Boron replacing carbon in α-cristobalite-like CO2 (with 25% boron) was studied in HSE03, where its calculated widest gap near the Fermi level equals 7.826 eV, its calculated gap between filled and empty levels equals 0.000 eV, its net spin moment of the cell equals 0.997 μB and its largest spin moment on one atom equals 0.155 μB. Within B3LYP, β-MoSi2 (space group P6_222) is found to have a calculated widest gap near the Fermi level of 1.030 eV and a calculated gap between filled and empty levels of 1.030 eV. Within r²SCAN, Sc2InAl2N5 (scandium indium aluminum nitride) (space group R3m) is found to have a calculated widest gap near the Fermi level of 1.272 eV and a calculated gap between filled and empty levels of 1.272 eV. When AgAlTe2 (I-42d) is measured, the band gap is 2.35 eV (chalcopyrite). chalcopyrite AgAlTe2 was studied in r²SCAN, where its calculated widest gap near the Fermi level equals 1.694 eV and its calculated gap between filled and empty levels equals 1.694 eV. Experimentally, undoped TiO2 (rutile, P42/mnm) has a band gap of 3.03 eV (bulk). A neutral titanium-site vacancy in rutile TiO2 (24-atom simulation cell) was studied in HSE03, where its calculated widest gap near the Fermi level equals 1.766 eV, its calculated gap between filled and empty levels equals 0.000 eV, its net spin moment of the cell equals 4 μB and its largest spin moment on one atom equals 0.719 μB. Within PBE+D3, a neutral selenium-site vacancy in a sheet of Al2SeS (36-atom simulation cell) is found to have a calculated widest gap near the Fermi level of 1.410 eV and a calculated gap between filled and empty levels of 1.410 eV. Within r²SCAN, a neutral potassium antisite on the indium site in KInTe2 (potassium indium telluride) (space group I4/mcm) (32-atom simulation cell) is found to have a calculated widest gap near the Fermi level of 1.347 eV and a calculated gap between filled and empty levels of 0.000 eV. When Al3GaO6 (alloy, R-3c) is measured, the band gap is 7.88 eV (film, XPS energy-loss onset). Al3GaO6 (space group R3) was studied in PBE0@PBE, where its calculated widest gap near the Fermi level equals 7.056 eV and its calculated gap between filled and empty levels equals 7.056 eV. An isolated sheet of Sb2Te3 was studied in LAK, where its calculated widest gap near the Fermi level equals 0.919 eV and its calculated gap between filled and empty levels equals 0.919 eV. Within PBE0, CdZn2Se3 (cadmium zinc selenide) (space group P3m1) is found to have a calculated widest gap near the Fermi level of 2.438 eV and a calculated gap between filled and empty levels of 2.438 eV. Measurements on undoped NaInO2 (R-3m) find a band gap of 3.85 eV (powder, diffuse reflectance). A neutral oxygen self-interstitial in layered rocksalt NaInO2 (+2.4% biaxial strain in the (0001) plane of the ordered structure, 28-atom supercell) was studied in HSE06@PBE, where its calculated widest gap near the Fermi level equals 2.793 eV and its calculated gap between filled and empty levels equals 2.793 eV. MgHgF4 (magnesium mercury fluoride) (space group Cmmm) (biaxially strained by -0.8% in the (100) plane (tetragonal {110})) was studied in PBE0@PBE, where its calculated widest gap near the Fermi level equals 4.936 eV and its calculated gap between filled and empty levels equals 4.936 eV. When undoped BN (h-BN, P63/mmc) is measured, the band gap is 5.97 eV (approximate). Within GGA-PBE, sulfur replacing nitrogen in BN (space group I-4m2) (biaxial ε_∥ = -2% on (001), doping level 1/16) is found to have a calculated widest gap near the Fermi level of 3.414 eV and a calculated gap between filled and empty levels of 0.000 eV. Within GGA-PBE, B3C6PN2 (space group P1) is found to have a calculated widest gap near the Fermi level of 1.727 eV and a calculated gap between filled and empty levels of 1.727 eV. Within PBE0, SnPtS4 (tin platinum sulfide) (space group C2/m) is found to have a calculated widest gap near the Fermi level of 2.379 eV and a calculated gap between filled and empty levels of 2.379 eV. In the lab, Mo0.5W0.5Se2 (monolayer, P63/mmc) shows an optical gap of 1.57 eV (monolayer, 300 K, photoluminescence). Within r²SCAN+rVV10, a neutral molybdenum antisite on the tungsten site in WMoSe4 (tungsten molybdenum selenide) (space group C2/m) (24-atom simulation cell) is found to have a calculated widest gap near the Fermi level of 1.022 eV and a calculated gap between filled and empty levels of 1.022 eV.